{"compound": "Au2ZnGeS4", "space_group": "I-4", "method": "DFT-HSE06", "volume per atom [Å^3/atom]": 21.3}
{"compound": "CdSSeZn", "space_group": "#8", "system": "biaxially strained by +1% in the (001) plane", "method": "DFT-r2SCAN", "minimum optical phonon frequency ω_min at the Γ point (imaginary modes negative) [cm⁻¹]": 42.51, "direction-averaged optical dielectric constant": 5.892, "isotropically averaged refractive index n(λ → ∞)": 2.427}
{"compound": "Ca2HSb", "space_group": "#129", "method": "PBEsol on HSE06 bands + spin-orbit coupling", "orientation-averaged electron mobility at 300 K [cm² V⁻¹ s⁻¹]": 103.8, "basal-plane electron mobility at 300 K [cm² V⁻¹ s⁻¹]": 91.59, "c-axis electron mobility at 300 K [cm² V⁻¹ s⁻¹]": 128.3, "orientation-averaged mobility of holes at 300 K [cm² V⁻¹ s⁻¹]": 113.3, "basal-plane μ_p at 300 K [cm² V⁻¹ s⁻¹]": 72.40, "c-axis hole mobility at 300 K [cm² V⁻¹ s⁻¹]": 195.2}
{"compound": "GeSiC2", "space_group": "R3m", "system": "at 10 GPa", "method": "DFT-PBEsol", "minimum optical phonon frequency ω_min at the Γ point (imaginary modes negative) [cm⁻¹]": 155.2, "lattice thermal conductivity κ_L along c at 300 K [W/mK]": 152.3}
{"compound": "Hf2NbSn", "space_group": "#123", "method": "DFT-HSE06", "elastic modulus C13 [GPa]": 88.32, "elastic modulus C33 [GPa]": 208.1, "elastic modulus C44 [GPa]": 80.51, "Voigt-Reuss-Hill Poisson ratio ν_VRH": 0.302, "longitudinal sound speed in the polycrystalline material [km/s]": 4.285, "transverse acoustic velocity v_T in polycrystalline form [km/s]": 2.284}
{"compound": "CdPb4Te5", "space_group": "#71", "method": "DFT-r2SCAN", "remark": "doubtful", "hole conductivity effective mass (directional harmonic mean) [m_0]": 0.288}
{"compound": "As4Hg2SiSn", "space_group": "#121", "method": "SevenNet-0 (machine-learned potential)", "volume per atom [Å^3/atom]": 27.7}
{"compound": "Pt2RhZn", "space_group": "#65", "system": "biaxially strained by -1.5% in the (001) plane", "method": "r2SCAN+SOC", "remark": "doubtful", "strain energy E_s [meV atom⁻¹]": 9.136}
{"compound": "HfSiW", "space_group": "#46", "method": "DFT-PBEsol", "bulk modulus B_0 [GPa]": 209}
{"compound": "Y2Ni2Ga", "space_group": "Immm", "system": "+1.5% biaxial strain in the (001) plane", "method": "DFT-PBEsol", "volume per atom [Å^3/atom]": 18.1}
{"compound": "Sr2RuGa", "space_group": "R3m", "system": "-0.75% biaxial strain in the (0001) plane", "method": "PET-MAD-S 1.6 (machine-learned potential)", "remark": "without LO-TO splitting", "maximum zone-center phonon frequency (no LO-TO splitting) [cm⁻¹]": 244}
{"compound": "CaGe", "space_group": "#63", "method": "DFT (LDA)", "remark": "without LO-TO splitting", "maximum zone-center phonon frequency (no LO-TO splitting) [cm⁻¹]": 226}
{"compound": "Pb4SnSe5", "space_group": "C2/m", "method": "PBE0-1/3+SOC", "remark": "doubtful: differences from other cells or methods may come from unequal k-meshes, smearings or other settings", "theoretical min. direct gap [eV]": 0.671}
{"compound": "Cu2In", "space_group": "#160", "system": "using the Ag2In cell parameters", "method": "r2SCAN+D3(BJ)-ATM", "out-of-plane (c-axis) ρλ product [10⁻¹⁶ Ω m²]": 10.25}
{"compound": "FH2K3", "space_group": "#71", "system": "under an applied pressure of 3 GPa", "method": "DFT (LDA)", "volume per atom [Å^3/atom]": 17.0}
{"compound": "wurtzite gallium phosphide", "system": "biaxially strained by -0.75% in the (11-20) plane", "method": "DFT (LDA)", "theoretical min. direct gap [eV]": 1.199, "observed": "GaP (P63mc): band gap = 2.19 eV (nanostructure, film, 10 K, photoluminescence excitation)"}
{"compound": "AgPt7", "space_group": "#225", "method": "DFT-r2SCAN", "remark": "without LO-TO splitting", "maximum zone-center phonon frequency (no LO-TO splitting) [cm⁻¹]": 212}
{"compound": "Cu2HfSe5Sr2", "space_group": "#12", "method": "PET-MAD-S 1.6 (machine-learned potential)", "volume per atom [Å^3/atom]": 23.5}
{"compound": "C4N4PtZn", "space_group": "#132", "method": "DFT-HSE06", "remark": "without LO-TO splitting", "maximum zone-center phonon frequency (no LO-TO splitting) [cm⁻¹]": 2338}
{"compound": "Pt3Cd", "space_group": "Pm-3m", "system": "on the lattice of Pt3In", "method": "HISS+SOC", "theoretical bandgap energy [eV]": 0.00}
{"compound": "In3PS3", "space_group": "Cm", "method": "DFT-HSE06", "volume per atom [Å^3/atom]": 27.2}
{"compound": "Li2O", "space_group": "Fm-3m", "system": "+2.4% uniaxial strain along [110]", "method": "PBE0", "theoretical bandgap energy [eV]": 7.29, "observed": "unstrained Li2O (Fm-3m): band gap = 8.0 eV"}
{"compound": "MoAl", "space_group": "P4/nmm", "method": "DFT-HSE06", "theoretical bandgap energy [eV]": 0.00}
{"compound": "Ca2HgO3", "space_group": "#166", "method": "DFT-HSE06", "CBM effective mass [m_0]": 0.70}